DFT results

PBEsol predicts that AgAuNi2Pd2Sn2 (P3m1, No. 156) (2 + 2 superlattice) has an average volume per atom of 17.8 Å3/atom.

HSE06@PBE predicts that a 2D sheet of MoSTe has a calculated direct gap Eg,dir of 1.980 eV.

PBEsol gives In2NaLiO2 (P4/mmm) (1 + 1 superlattice) (remark: doubtful: the k-mesh, or the interpolation on it, may be too coarse) an electronic density of states near the Fermi level (within about 0.4 eV) of 0.209 states/eV per atom.

GW (G0W0 from PBEsol) gives SSeZn2 (P3m1, No. 156) (2 + 2 superlattice) a calculated E_gap of 2.22 eV.

LDA gives MoNbSe4 (Cm, No. 8) (remark: doubtful) an electronic density of states near the Fermi level (within about 0.4 eV) of 0.482 states/eV per atom.

PBEsol predicts that TaVN2 (Imm2) has an a of 2.852 Å, a b of 5.513 Å, a c-axis lattice parameter of 4.901 Å, a volumetric mass density of 11.20 g/cm³, an average nearest-neighbor distance ⟨dNN⟩ of 2.125 Å and an average nearest-neighbor distance around N (CN = 6) of 2.142 Å.

LDA predicts that a sheet of MoS2 (two layers, turned 180°, S over Mo) has an E_vac − E_VBM of 5.65 eV.

PBEsol gives CGeSi2 (Pmn2_1, No. 31) an electronic density of states near the Fermi level (within about 0.4 eV) of 0.052 states/eV per atom.

r²SCAN predicts that alpha-GeTe (R3m, No. 160) has an average volume per atom of 27.7 Å3/atom. When GeTe (Fm-3m) is measured, the volume is 27.16 Å³/atom (diffraction).

EAM (force field) predicts that Ag2Au2Pt (P2/m, No. 10) (1 + 1 superlattice) has a bulk modulus B0 of 151 GPa.

PBE gives Hf3Ta3Ti2 (Pmmm, No. 47) (1 + 1 superlattice) an electronic density of states near the Fermi level (within about 0.4 eV) of 1.709 states/eV per atom, a spin polarization ratio near the Fermi energy of 2.20 % and a highest spin moment of any atom of 0.570 Bohr magnetons.

PBEsol gives CuNiRh (Imm2, No. 44) a calculated E_gap of 0.00 eV.

r²SCAN predicts that TaWSe2S2 (P-6m2) (2 + 2 superlattice) (remark: doubtful) has an electronic density of states near the Fermi level (within about 0.4 eV) of 0.370 states/eV per atom.

revTPSS predicts that a sheet of GeC has a conduction band minimum below the vacuum level of 2.62 eV.

PBEsol gives NaAgCl2 (P4/nmm) (2 + 2 superlattice) an enthalpy of formation of -1.12 eV/atom.

MACE-MPA-0 (machine-learned potential) predicts that Br3Cl3La2 (P-3, No. 147) (2 + 2 superlattice) has an enthalpy of formation of -2.38 eV/atom.

PBE gives AuPt (P4/nmm, No. 129) (2 + 2 superlattice) an average volume per atom of 16.7 Å3/atom.

PET-OMat-S (machine-learned potential) gives Cd2Mg2SeTe3 (Pmm2, No. 25) a Debye temperature ΘD from the average sound velocity of 177.9 K.

rev-vdW-DF2 predicts that a 2D sheet of Bi2GeTe4 (two layers, parallel, Te over a deeper Te) has a calculated E_gap of 0.64 eV.

PBE+D3(BJ) predicts that a 2D sheet of MoSSe (two layers, turned 180°, S over Se) (remark: doubtful) has an E_vac − E_VBM of 4.56 eV.

PBEsol predicts that GaN3Y2 (P-3m1, No. 164) has a me* of 0.33 m_e.

PBE predicts that AgNi2Sn (Pmm2, No. 25) has an average volume per atom of 15.3 Å3/atom.

MACE-MPA-0 (machine-learned potential) gives AlGa2P3 (P3m1) an enthalpy of formation of -0.50 eV/atom.

r²SCAN gives GeSiTaY (Pc, No. 7) (2 + 2 superlattice) a volumetric mass density of 8.374 g/cm³, an average nearest-neighbor distance ⟨dNN⟩ of 2.606 Å, an a of 7.739 Å, a b of 5.375 Å, a c-axis lattice parameter of 7.066 Å and a β angle of the conventional unit cell of 90.03 deg.

PBEsol predicts that GePb2Sn (P-4m2, No. 115) has an a of 4.618 Å, a c-axis lattice parameter of 6.517 Å, a volumetric mass density of 7.236 g/cm³, an average nearest-neighbor distance ⟨dNN⟩ of 2.797 Å and an average nearest-neighbor distance around Ge (CN = 4) of 2.766 Å.

HSEsol predicts that a 2D sheet of MoTe2 (two layers, turned 180°, Te over a hollow) has an E_vac − E_VBM of 5.30 eV.

PBE predicts that As4Mo2NbTa (P-1, No. 2) (2 + 2 superlattice) has an enthalpy of formation of -0.38 eV/atom.

PET-OMAD-S (machine-learned potential) predicts that AlN2Sc (P3m1, No. 156) has an enthalpy of formation of -1.55 eV/atom.

r²SCAN predicts that ZrMoN2 (P-6m2) has an electronic density of states near the Fermi level (within about 0.4 eV) of 0.395 states/eV per atom.

SevenNet-l3i5 (machine-learned potential) predicts that GeMoSi (I4mm, No. 107) has a bulk modulus B0 of 201 GPa.

PBE gives Bi2Mg2Sr (P-3m1, No. 164) an average volume per atom of 32.7 Å3/atom.

PBE gives Sb3AlP4 (Pmm2) an enthalpy of formation of 0.02 eV/atom.